Q: What does rSCAN give for Bi substituting for Ge in LiGeTaO5 (C2/c) (1 in 4)?
A: The calculated largest energy gap near the Fermi level is 2.513 eV and the calculated electronic gap between occupied and empty levels is 0.746 eV.

Q: What does PET-OMat-S (machine-learned potential) give for the (110) surface of KTlI2 (P4/mmm) (12.2 Å film)?
A: The γ_surf is 0.09 J/m².

Q: What does r2SCAN meta-GGA give for Sn2PtS3Se3 (Cm, #8)?
A: The electron effective mass m* is 0.76 m₀.

Task: estimate the DFT (PBE) result for neutral H at an interstitial site (H_i) in willemite-II Si3N4 (in the silicon-rich limit, using a cell of 28 atoms) (remark: doubtful: it includes the strain energy of another functional's geometry).
Answer: energy of formation 3.47 eV

Task: estimate the DFT (PBEsol) result for a substitutional S impurity at the N site (S_N) (next to 3 V and 3 Zr) in ZrV2CN2 (P3m1, #156) (25% S doping).
Answer: DOS within ~0.4 eV of EF 0.607 states/eV per atom

Q: What does r2SCAN meta-GGA give for a substitutional Mn impurity at the Ru site (Mn_Ru) in RuB2 (Pmmn, #59) (1 out of 8)?
A: The substitution energy E_sub is 0.13 eV.

In the lab, the (111) surface of Fe (Im-3m) shows a work function of 4.81 eV (bcc, single crystal, (111) face, photoemission).
Task: estimate the DFT (PBE) result for a (111) slab of bcc Fe (4.0 Å thin film).
Answer: electron work function 3.55 eV

As measured, AlN (P63mc) has an ionisation energy of 9.5 eV (air-exposed epitaxial film, unchanged after sputter and anneal, synchrotron ARUPS).
Q: What does DFT (PBEsol) give for a (001) slab of AlN (Fm-3m, #225) (10.1 Å thin film)?
A: The VBM depth below vacuum is 4.85 eV.

Task: estimate the MACE-MPA-0 (machine-learned potential) result for Al5InP4As2 (Cm, #8).
Answer: atomic volume 22.4 Å³/atom

Task: estimate the r2SCAN meta-GGA result for the (110) surface of HfNbC2 (P4/mmm) (6.8 Å film).
Answer: electron work function 3.33 eV

Experimentally, InGaO3 (P63/mmc) has a volume of 11.42 Å³/atom (diffraction).
Task: estimate the DFT (PBEsol) result for hexagonal InGaO3.
Answer: atomic volume 11.5 Å³/atom

Task: estimate the DFT (PBE) result for LaY2Al3O9 (P-3m1).
Answer: electron effective mass m* 0.51 m₀

Q: What does DFT-LDA give for a (110) slab of HfPdAl (F-43m, #216) (6.5 Å thin film)?
A: The calculated energy band gap is 0.00 eV.

Q: What does HSE06@PBE give for ordered Sn0.25Si0.75 (R3m, #160)?
A: The calculated energy band gap is 0.69 eV.

Task: estimate the DFT (PBE) result for a (11-20) slab of GaInAsSb (R3m, #160) (8.8 Å thin film).
Answer: electron affinity 4.02 eV

Q: What does HSEsol give for the (11-20) surface of CdHgSSe (P3m1) (8.6 Å film)?
A: The VBM depth below vacuum is 6.38 eV.

Q: What does r2SCAN meta-GGA give for a (11-20) slab of InGaNSb (P3m1, #156) (5.8 Å thin film)?
A: The VBM depth below vacuum is 4.75 eV.

Q: What does DFT (PBEsol) give for a substitutional Nb impurity at the Ti site (Nb_Ti) in TiO2 (I4/m, #87) (1 out of 12)?
A: The substitution energy E_sub is 1.03 eV.

Q: What does DFT (PBEsol) give for a (110) slab of Li2CaSi (P4/mmm, #123) (5.0 Å thin film) (remark: doubtful)?
A: The DOS within ~0.2 eV of EF is 0.603 states/eV per atom.

As measured, the (110) surface of GaSb (F-43m) has an electron affinity of 4.06 eV (single crystal, (110) face, photoelectric threshold minus gap).
Task: estimate the DFT (PBEsol) result for the (110) surface of zinc-blende GaSb (F-43m) (8.6 Å film).
Answer: electron affinity 4.05 eV

Task: estimate the r2SCAN meta-GGA result for a (001) slab of ZnBi (Pbca, #61) (8.2 Å thin film).
Answer: electron affinity 3.98 eV

Task: estimate the DFT (PBEsol) result for ordered TaGa0.5Al0.5 (Pmmm, #47).
Answer: enthalpy of formation -0.18 eV/atom

Task: estimate the DFT (PBE) result for a neutral K vacancy (V_K) in KCd4P3 (R-3m, #166) (-3% biaxial (0001) strain, 32-atom supercell, elemental reference states) (remark: doubtful: it includes the strain energy of another functional's geometry).
Answer: energy of formation 1.64 eV

Q: What does DFT (PBEsol) give for a (11-20) slab of CeNiAs (P63/mmc, #194) (6.1 Å thin film)?
A: The ⟨dNN⟩ is 2.500 Å, the height difference between the highest and lowest nuclei in the film is 4.277 Å and the separation of the closest pair of atoms is 2.278 Å.